Simulation summary

We ran HSE03 on a sheet of MgMoF6 (C2/m) (1 layer) and found that its calculated band gap is 1.97 eV.
When a neutral Sc antisite on the Bi site in a sheet of ScBiTe3 (35-atom cell) is calculated with LDA (remark: doubtful), the ionization energy is 6.06 eV.
When a neutral Se antisite on the S site (site 3 of 7) in TaMo3S7Se (P3m1, #156) (48-atom cell) is calculated with SCAN+rVV10, the density of states within about 0.4 eV of the Fermi level is 0.183 states/eV per atom.
We ran mBEEF on substitutional Ta on the Zr site in ZrNb2CN2 (P-3m1, #164) (1 in 4) and found that its density of states within about 0.4 eV of the Fermi level is 0.398 states/eV per atom.
When Ti6V6MnCu2 (Fmmm, #69) is calculated with HSE (remark: doubtful: it includes the strain energy of another functional's geometry), the energy of formation is 0.07 eV/atom.
When a neutral Ti antisite on the Zr site (site 2 of 2) in ordered Zr0.6Ti0.4N (I4/mmm, #139) (50-atom cell, from the pure elements) is calculated with GGA-PBEsol, the defect formation energy is 0.11 eV.
We ran HSE03 on RuAl5 (I4/mcm) and found that its density of states within about 0.4 eV of the Fermi level is 0.383 states/eV per atom.
When the (110) surface plane of TiCoNiGa (F-43m, #216) (8.2 Å film) is calculated with r²SCAN, the density of states within about 0.2 eV of the Fermi level is 0.452 states/eV per atom, the spin polarisation near the Fermi level is 19.79 % and the largest spin moment on one atom is 1.235 μB.
When the (110) surface plane of LaN2 (Fm-3m, #225) (8.1 Å film) is calculated with LDA (remark: doubtful: the cells may differ in a second way, such as a distortion that only some of them made, so their differences needn't come from the stated change), the work function is 2.08 eV.
We ran SevenNet-l3i5 (machine-learned potential) on Co2Pt2NiRh2 (Pm) and found that its energy of formation is 0.04 eV/atom.
We ran r2SCAN+D3(BJ) on substitutional Zn on the Ga site (next to 1 As and 3 Sb) in In5Ga2As3Sb4 (Cm, #8) (1 in 6) (remark: doubtful: it includes the strain energy of another functional's geometry) and found that its substitution energy is 0.44 eV.
We ran r²SCAN on Mn substituting for Rh in VRh3 (Pm-3m) (1 in 24) and found that its density of states within about 0.4 eV of the Fermi level is 0.707 states/eV per atom, its spin polarisation near the Fermi level is -8.17 %, its net spin moment of the cell is 2.036 μB and its largest spin moment on one atom is 3.462 μB.
When NbVMo2B4 (Amm2, #38) is calculated with HSE, the density of states within about 0.4 eV of the Fermi level is 0.332 states/eV per atom.
When the (110) surface plane of Zr5MoRh4 (P4/mmm, #123) (7.0 Å film) is calculated with rMS-RPBEl, the work function is 3.86 eV.
When åkermanite-type Sr2CuSi2O7 is calculated with r²SCAN, the lattice constant a is 8.126 Å and the lattice constant c is 5.047 Å.
We ran GGA-PBEsol on Y2PbTe4 (C2/m, #12) and found that its volume is 35.1 Å³/atom.
When a neutral Ta monovacancy (site 2 of 2) in Ta2WSe2Te4 (P3m1, #156) (36-atom cell, from the pure elements) is calculated with OFR2 (remark: doubtful: it includes the strain energy of another functional's geometry), the defect formation energy is 1.83 eV.
When Co (Fm-3m, #225) is calculated with r²SCAN, the density of states within about 0.2 eV of the Fermi level is 0.701 states/eV per atom, the mean Fermi velocity is 5.234 10⁵ m/s, the spin polarisation near the Fermi level is -64.90 % and the largest spin moment on one atom is 1.923 μB. Measurements on Co (cubic close-packed (fcc), nanocrystalline, Fm-3m) find an ordered moment of 1.8 μB (film, 21.6 nm, for Co, 300 K, SQUID magnetometry).
We ran HSE on Fe6MnCo2 (R-3) (remark: doubtful) and found that its energy of mixing from Fe2Co and Fe2Mn in the P-3m1 structure is 9.374 meV/atom.
When substitutional Sb on the Ge site in Ti5Ge3 (P-31m, #162) (1 in 18) is calculated with HSE, the density of states within about 0.4 eV of the Fermi level is 0.441 states/eV per atom.
We ran HSE on AlAsO4 (Cmmm, #65) and found that its calculated smallest direct gap is 3.558 eV and its hole mass (harmonic mean over directions) is 1.255 m_e.
When HgGeS (Pmn2_1, #31) is calculated with GGA-PBEsol, the volume is 22.8 Å³/atom.
When a (100) thin film of RhAs (about 11 Å thick) is calculated with GGA-PBEsol, the calculated band gap is 0.00 eV.
We ran MS-B86bl on NpPd2Si2 (I4/mmm, #139) (remark: not the ground state) and found that its density of states within about 0.2 eV of the Fermi level is 1.077 states/eV per atom, its spin polarisation near the Fermi level is 35.65 % and its largest spin moment on one atom is 3.484 μB.
When Cl substituting for Br in CuAs7PS7Br (P21/c) (1 in 4) is calculated with r2SCAN+D3(BJ), the calculated widest gap near the Fermi level is 2.061 eV and the calculated gap between filled and empty levels is 2.061 eV.
We ran GGA-PBEsol on Mo12Sn3Pb (Fm-3, #202) and found that its energy of formation is 0.11 eV/atom.
We ran r²SCAN on a neutral As monovacancy in Sc3As2Te (I4/mmm, #139) (30-atom cell) and found that its density of states within about 0.4 eV of the Fermi level is 0.419 states/eV per atom.
We ran HSE on the (001) surface plane of orthorhombic EuCrO3 (8.0 Å film) (remark: not the ground state) and found that its net moment is 1.80 μB/atom.
We ran GGA-PBEsol on substitutional In on the Zn site in melilite-type Sr2ZnSi2O7 (1 in 4) and found that its substitution energy is 2.24 eV.
We ran GGA-PBEsol on Ti4TaRu (C2/m, #12) (remark: without LO-TO splitting) and found that its top optical phonon is 270 cm-1.
When the (010) surface plane of La3Ni4Si2 (C2/m, #12) (4.0 Å film) is calculated with GGA-PBEsol, the density of states within about 0.2 eV of the Fermi level is 0.859 states/eV per atom.
We ran vdW-DF2 on the (010) surface plane of Sr2Bi2O2Te3 (C2/m, #12) (4.2 Å film) and found that its ionization energy is 5.14 eV.